First-principles data

Calculations on Hf2ZrTiN4 (Pmmm) with HSE yield a DOS within ~0.2 eV of E_F of 0.296 states/eV per atom.
With DFT-LDA, we obtain for hcp titanium an atomic volume of 16.0 Å³ per atom. Experiment gives it a volume of 17.66 Å³/atom (diffraction).
With r²SCAN+D3(BJ), we obtain for wolframite-type scandium tantalate (#13) (+2% uniaxial strain along [100]) a strain energy E_s of 2.450 meV/atom and a uniaxial stress (+ tensile, − compressive) of 3.490 GPa.
With HSE, we obtain for Mn2RhB2 (Cmmm) a computed band gap of 0.00 eV.
With BLYP+D3, we obtain for Na2MgZnAs2 (P-4m2) an atomic volume of 21.5 Å³ per atom.
Calculations on Co7Al (Fm-3m) (-0.75% uniaxial strain along [001]) with PBEsol+DMFT yield a computed band gap of 0.00 eV.
Calculations on delafossite CuInO2 (R-3m) (+0.75% uniaxial strain along [11-20]) with HSE yield a c-axis lattice parameter of 17.31 Å, a density of 6.345 g/cc, a mean NN distance of 1.923 Å, a shortest Cu–neighbor distance in the first coordination shell of 1.838 Å, a longest center-to-vertex distance in the Cu coordination polyhedron of 1.838 Å and a mean ε_trans of -0.191 %. Measurements on unstrained CuInO2 (delafossite, R-3m) find a = 3.292, c = 17.388 Å.
With PET-OMat-S (machine-learned potential), we obtain for tetragonal AgAl₃ (#129) an atomic volume of 16.7 Å³ per atom.
With HSE12, we obtain for monoclinic Cd₂VO₄ (#12) an atomic volume of 13.1 Å³ per atom.
Calculations on orthorhombic Pd₅In (#65) with PET-OMat-S (machine-learned potential) yield an atomic volume of 16.0 Å³ per atom.
With vdW-DF, we obtain for orthorhombic ZrTiN (#65) a formation energy from the elements of -1.40 eV/atom.
Calculations on BaCaZnBiAs (Cmc21) with MACE-MPA-0+D3(BJ) (machine-learned potential) yield a K_0 of 39 GPa.
With M06-SX, we obtain for tetragonal BeCu₂Br₄ (#121) an atomic volume of 23.7 Å³ per atom.
Calculations on Ba2LaS3 (P-3m1) (on the lattice of Ca2LaS3) with r²SCAN yield a mean NN distance of 2.849 Å and a mean distance between the barium site and the 6 closest atoms of 2.931 Å.
With rVV10, we obtain for monoclinic CdSbBr (#11) (on the lattice of CdSbI) (remark: doubtful: differences from other cells or methods may come from unequal k-meshes, smearings or other settings; without LO-TO splitting) a highest phonon wavenumber at q = 0 (without LO–TO splitting) of 170 cm-1.
Calculations on rock salt cesium fluoride (+0.8% uniaxial strain along [001]) with r²SCAN yield a computed lowest direct band-gap energy E_dir of 6.188 eV.
Calculations on monoclinic Ag₂ZnSiO₄ (#7) (+3% biaxial strain in the (001) plane, other dimensions held) with HSE yield a mean NN distance of 1.879 Å, a shortest O–neighbor distance in the first coordination shell of 1.646 Å and a longest center-to-vertex distance in the O coordination polyhedron of 1.655 Å.
With HSE, we obtain for rhombohedral Sr₂CuGa (#160) a lowest zone-centre optic mode frequency (negative when imaginary) of 71.97 cm-1.
With r²SCAN, we obtain for rhombohedral LiCO₃ (#167) a R(589 nm) of 15.10 %, an index of refraction n for 589 nm light of 1.961, an Im(ñ) at 589 nm of 0.687, an index of refraction n for 193 nm light of 1.340 and an Im(ñ) at 193 nm of 0.147.
Calculations on hexagonal VCrIr₃Co₃ (#187) with optB88-vdW (remark: doubtful) yield a computed band gap of 0.00 eV.
Calculations on AlTe (P-3m1) with PET-MAD-S 1.6+D3(BJ) (machine-learned potential) (remark: without LO-TO splitting) yield a highest phonon wavenumber at q = 0 (without LO–TO splitting) of 443 cm-1.
Calculations on trigonal HfZrSe₂Te₂ (#164) with optB88-vdW yield a DOS within ~0.2 eV of E_F of 0.266 states/eV per atom.
With GGA-PBEsol, we obtain for tetragonal LuTi₂Mn₃ (#123) a formation energy from the elements of -0.06 eV/atom.
Calculations on cubic CaGa₃ (#221) with GGA-PBEsol yield a lowest zone-centre optic mode frequency (negative when imaginary) of 74.94 cm-1.
With TASK, we obtain for LiAgTeBr6 (R3) (remark: doubtful) a hole effective mass (harmonic mean over directions) of 4.227 m0.
With r²SCAN-L, we obtain for cubic Ag₄Cu₄BiSb₃ (#215) an atomic volume of 20.3 Å³ per atom.
With SOGGA, we obtain for orthorhombic BaO₄IBr (#41) a hole effective mass (harmonic mean over directions) of 1.450 m0.
With HSE, we obtain for orthorhombic BaMoO₄ (barium molybdate) (#63) (remark: doubtful) a hole effective mass (harmonic mean over directions) of 5.328 m0.
With r²SCAN+D3(BJ), we obtain for monoclinic S (sulfur) (#12) (remark: without LO-TO splitting) a highest phonon wavenumber at q = 0 (without LO–TO splitting) of 747 cm-1. Measurements on S (orthorhombic S8, Fddd) find a highest zone-centre phonon of 470 cm⁻¹ (powder, Raman).
Calculations on orthorhombic BeMn₂O₃ (#44) (on the lattice of BeZn2O3) with r²SCAN yield a total magnetic moment per atom of 1.67 Bohr magnetons per atom.
With GGA-PBEsol, we obtain for RbNaI2O6 (Pm) a computed band gap of 2.14 eV.
Calculations on rhombohedral SiSb₂Se₄ (#166) (on the lattice of SiSb2Te4) with HSE (remark: doubtful: a control may not isolate what it is meant to, or may not be quite as described) yield a computed band gap of 0.35 eV.